First-principles data

With DFT (r2SCAN), we obtain for BiLaCs2S4 (space group P2/m) a volume of 31.8 Å³ per atom. With DFT (r2SCAN), we obtain for MoAs2 (space group P63/mmc) a volume of 19.1 Å³ per atom. When MoAs2 (C2) is measured, the volume is 16.77 Å³/atom (diffraction). Calculations on AgCuHgGeS4 (space group I-4) with AM05 yield a volume of 21.1 Å³ per atom. With HSE06+D3, we obtain for Sn2SiS2Se4 (space group P3m1) (at p = 3 GPa) a volume of 21.6 Å³ per atom. With DFT-LDA, we obtain for Ta2CSb (space group P63/mmc) a volume of 15.3 Å³ per atom. With HISS, we obtain for GaInPSb (space group P3m1) a volume of 26.7 Å³ per atom. Calculations on gallium monophosphide (space group P42/mnm) with GFN1-xTB (tight binding) yield a volume of 23.7 Å³ per atom. Experimentally, GaP (F-43m) has a volume of 20.24 Å³/atom (diffraction). Calculations on Y2RhSi (space group Amm2) with DFT (r2SCAN) yield a volume of 21.9 Å³ per atom. Calculations on InNi2Fe2 (space group R-3m) with SevenNet-0 (machine-learned potential) yield a volume of 13.3 Å³ per atom. Calculations on Na2TaBiO6 (space group R3) (+1.6% biaxial strain in the (0001) plane) with DFT (PBEsol) yield a volume of 12.7 Å³ per atom. Calculations on CuNCO (space group P21/m) with r2SCAN+D3(BJ) yield a volume of 12.8 Å³ per atom. Calculations on GaNbO4 (space group I-4) with PET-OMat-S (machine-learned potential) yield a volume of 25.9 Å³ per atom. As measured, GaNbO4 (C2) has a volume of 12.59 Å³/atom (diffraction).